Simulation summary

Li3Sc5S8 [R-3m] was studied in r²SCAN with the coupling to phonons, where its electronic heat capacity coefficient γel (r2SCAN functional) equals 11.59 mJ/(mol K²).
B₂HfNb [Amm2] was studied in r²SCAN, where its incompressibility equals 233 GPa.
Nb₂₅O₄₀Sr₄ [P2/m] was studied in r²SCAN, where its mean atomic volume equals 13 Å^3/atom.
Al₄CoPt₂ [R3̄m] (wavelength: 633, thickness: 10) was studied in PBEsol, from the optical spectrum, where its plasma frequency of the Drude term equals 4.44 eV.
V9O22 [P-1] was studied in r²SCAN+U, where its ΔHf equals -2.3 eV/atom.
Within r²SCAN+rVV10, In3GaSb4 [P-43m] is found to have a highest principal lattice thermal conductivity (LTC) at room temperature from an r2SCAN phonon BTE calculation of 11.78 W/m·K.
Within r²SCAN, GeN₂Sc₂Ti [P6₃/mmc] is found to have a volumetric mass density of 5.02 g/cm3, an energy above the convex hull of competing phases of 77 meV per atom, a cohesive energy of 5.97 eV/atom and an electronic DOS g(EF) of 0.29 per eV per atom.
Within r²SCAN, harmonic, B₂MnV₂ [P4/mbm] is found to have an ω_max (r2SCAN) of 757 cm-1, a lowest wavenumber of the cell-doubling phonons calculated with r2SCAN (negative if imaginary) of 157 cm-1, a ratio of the frequencies just above and just below the lowest phonon gap in r2SCAN (1 for a gapless spectrum) of 1.51 and a r2SCAN harmonic volumetric specific heat at 298 K of 3.205 MJ/(m³·K).
Within Boltzmann equation in r²SCAN, tetragonal AgTe₂Tm is found to have a r2SCAN BTE coherent share of κ_lat at room temperature of 13.93 %, a ratio of κL in the most conductive direction to that in the least conductive at room temperature (Boltzmann transport, r²SCAN) of 1.01, a lattice thermal conductivity along the least conductive direction at room temperature (r2SCAN) of 1.11 W/m·K, an average frequency-normalised phonon linewidth at room temperature (Boltzmann transport, r2SCAN) of 5.47 % and an average κL at room temperature (BTE, r2SCAN) of 1.12 W/m·K.
Within r²SCAN with independent particles and HSE06's gap, at 589 nm, Al₈O₁₄Si [Pmc2₁] is found to have a birefringence at 589 nm (if below the direct band gap) of 0.005 and a refractive index n at 589 nm (below the direct band gap) of 1.61.
AgLaOSe [P4/nmm] was studied in strained cells' levels (r²SCAN, without spin-orbit coupling), where its hole deformation potential equals 1.7 eV.
Within anisotropic Eliashberg theory in r²SCAN, ScZr₃ [P6₃/mmc] is found to have a r2SCAN superconducting critical temperature from the anisotropic Eliashberg equations of 0.7 K.
Within optB86b-vdW, stannane [C2/c] is found to have a volumetric mass density of 2.62 g/cm3 and an energy above the convex hull of competing phases of 281 meV per atom.
indium(III) telluride [Cc] (wavelength: 405, thickness: 500, diameter: 20, bias: 1.2, gap: HSE06, bands: semilocal) was studied in AMSET (on r²SCAN's bands), where its electron mobility (μe) in the PD equals 413.2 cm²/Vs and its hole mobility in the photodiode equals 75.3 cm²/Vs.
ordered AgIn₀.₅Al₀.₅O₂ [P3̄m1] was studied in HSE06, where its computed minimum direct band gap equals 3.00 eV and its computed energy gap including spin-orbit interaction equals 2.03 eV.
Au₂O₃Si [Cmcm] was studied in r²SCAN, where its highest principal lattice thermal conductivity (LTC) at room temperature from an r2SCAN phonon BTE calculation equals 4.84 W/m·K.
calcium magnesium nitride [P3̄m1] was studied in HSE06, where its computed minimum direct band gap equals 3.30 eV. As measured, it has a band gap of 3.25 eV (powder, optical reflectance).
Ni₂P₃V (011) [Pnma] (spin polarization neglected) was studied in r²SCAN, where its work function Φ equals 5.2 eV.
molybdenum triboride [R3̄m] was studied in r²SCAN, where its ΔHf equals -0.3 eV/atom.
orthorhombic yttrium chromite (temperature: 600) was studied in Boltzmann equation in the hybrid HSE06 (remark: without scattering by spins), where its average κL at 600 K (HSE06, BTE) equals 4.59 W/m·K, its lattice thermal conductivity along the least conductive direction at 600 K (BTE, HSE06) equals 4.52 W/m·K and its HSE06 Boltzmann-transport lattice thermal conductivity anisotropy (highest/lowest direction) at 600 K equals 1.03.
K2TeSe3 [P21/c] was studied in r²SCAN+rVV10, where its shear elastic modulus equals 6 GPa and its Young's modulus equals 16 GPa.
BiSn₃Te₄ (0001) [R3̄m] was studied in r²SCAN+rVV10, where its surface energy equals 0.3 J/m².
Within HSE06, InScTe₃ [Cmc2₁] is found to have a ΔHf of -0.9 eV/atom.
Ag₂Au₉In [C2/m] was studied in r²SCAN, where its net magnetization equals 0.0 μB per atom.